Simulation summary

We ran AM05 on Zn5HgS5Se (P3m1, no. 156) (-2.4% [0001] uniaxial strain) and found that its strong optical absorption onset E_onset at 10 μm⁻¹ is 3.024 eV, its reflectance at 589 nm is 22.84 %, its refractive index at 589 nm is 2.814, its imaginary refractive index (589 nm) is 0.202, its refractive index at 193 nm is 2.461 and its imaginary refractive index (193 nm) is 1.812.
When Sc2Fe9Ga (P4/mmm) is calculated with DFT (LDA), the net spin moment is 1.55 μB/atom.
We ran WC on FeTe (iron telluride) (P6_3/mmc, no. 194) and found that its mean atomic volume is 18.8 Å3/atom. When FeTe (P63/mmc) is measured, the volume is 17.67 Å³/atom (diffraction).
We ran DFT (LDA) on K2MgBr2Cl2 (I4/mmm) and found that its direction-averaged hole mass m_h (harmonic mean) is 1.508 m₀.
When Sn2GeSeTe2 (P3m1, no. 156) is calculated with DFT-PBEsol, the mean atomic volume is 27.9 Å3/atom.
We ran DFT-PBEsol on Ru5NbGe4 (P4/mmm, no. 123) and found that its K_0 is 246 GPa.
We ran HISS on TaY2N3O (Immm, no. 71) and found that its mean atomic volume is 13.4 Å3/atom.
When HgMn2C (R-3m, no. 166) is calculated with DFT (r2SCAN), the mean atomic volume is 13.0 Å3/atom.
When GeBiTe3 (P21/m) is calculated with hybrid DFT (HSE06), the calculated bandgap is 0.00 eV.
When FeCo5 (Cmmm, no. 65) is calculated with hybrid DFT (HSE06), the mean atomic volume is 11.6 Å3/atom.
When Ni3S (C2/m, no. 12) (under 10 GPa pressure) is calculated with PBEsol+DMFT, the largest local d moment surviving at long times in the paramagnet is 0.160 μB, the largest instantaneous d-shell magnetic moment is 1.020 μB and the quasiparticle mass enhancement is 1.624.
We ran DFT (r2SCAN) on TaMg3Se4 (Cmmm, no. 65) and found that its calculated bandgap is 0.00 eV.